Calculated properties

Al<sub>3</sub>Hf<sub>4</sub> [P6/mmm]
functional: PBEsol with spin–orbit coupling
resistivity ρ at 300 K: 23.0 μΩ·cm

Al<sub>2</sub>Nb<sub>5</sub>C<sub>3</sub> [R-3m]
functional: DFT-r2SCAN
resistivity ρ at 300 K: 29.0 μΩ·cm

Zr<sub>2</sub>Sc<sub>2</sub>N<sub>3</sub> [C2/m]
functional: DFT-r2SCAN
resistivity ρ at 300 K: 39.0 μΩ·cm

Cr<sub>3</sub>Te<sub>4</sub> [C2/m]
functional: DFT-PBEsol
resistivity ρ at 300 K: 55.0 μΩ·cm
experiment: resistivity = 1000 μΩ cm (300 K)

NiBa<sub>2</sub>Si<sub>3</sub> [P-62m]
functional: DFT-r2SCAN
resistivity ρ at 300 K: 53.0 μΩ·cm

NiCu [P4/nmm]
functional: DFT-PBEsol
resistivity ρ at 300 K: 3.0 μΩ·cm

ordered Zr<sub>0.5</sub>Ti<sub>0.5</sub>N [P4/mmm]
functional: DFT-r2SCAN
resistivity ρ at 300 K: 25.0 μΩ·cm

ZnNiSc [Cmcm]
functional: DFT-r2SCAN
resistivity ρ at 300 K: 17.0 μΩ·cm

Pd<sub>3</sub>Se<sub>4</sub> [Fd-3m]
functional: DFT-r2SCAN
resistivity ρ at 300 K: 57.0 μΩ·cm

NiMoP [P-62m]
functional: DFT-r2SCAN
resistivity ρ at 300 K: 95.0 μΩ·cm

SrAuAl6 [P4/mmm]
functional: PBEsol with spin–orbit coupling
resistivity ρ at 300 K: 16.0 μΩ·cm

Zn<sub>2</sub>Rh<sub>3</sub>Hf [P-3m1]
functional: PBEsol with spin–orbit coupling
resistivity ρ at 300 K: 11.0 μΩ·cm

Zn<sub>3</sub>PtCa<sub>4</sub> [Pmm2]
functional: DFT-r2SCAN
resistivity ρ at 300 K: 29.0 μΩ·cm

tin triphosphide [R-3m]
functional: DFT-r2SCAN
resistivity ρ at 300 K: 27.0 μΩ·cm

ZnCu<sub>2</sub>Ni [P4/mmm]
functional: DFT-r2SCAN
resistivity ρ at 300 K: 4.0 μΩ·cm

D022 hafnium trialuminide [I4/mmm]
functional: PBEsol with spin–orbit coupling
resistivity ρ at 300 K: 10.0 μΩ·cm

LaRu3B2 [P6/mmm]
functional: DFT-r2SCAN
resistivity ρ at 300 K: 37.0 μΩ·cm

Cu<sub>4</sub>Si [I4/m]
functional: DFT-r2SCAN
resistivity ρ at 300 K: 5.7 μΩ·cm

Ni<sub>4</sub>LaB [P6/mmm]
functional: DFT-r2SCAN
resistivity ρ at 300 K: 26.0 μΩ·cm

DyPd2Si2 [I4/mmm, #139]
functional: DFT-r2SCAN
resistivity ρ at 300 K: 14.0 μΩ·cm

InLa<sub>2</sub>Ge<sub>2</sub> [P4/mbm]
functional: DFT-r2SCAN
resistivity ρ at 300 K: 63.0 μΩ·cm

GaRhY [Pnma]
functional: DFT-r2SCAN
resistivity ρ at 300 K: 48.0 μΩ·cm

A15 Mo<sub>3</sub>Ge [Pm-3n]
functional: DFT-r2SCAN
resistivity ρ at 300 K: 15.0 μΩ·cm
experiment: resistivity = 33.5 μΩ cm

Al<sub>2</sub>AuBa [Cmcm]
functional: PBEsol with spin–orbit coupling
resistivity ρ at 300 K: 29.0 μΩ·cm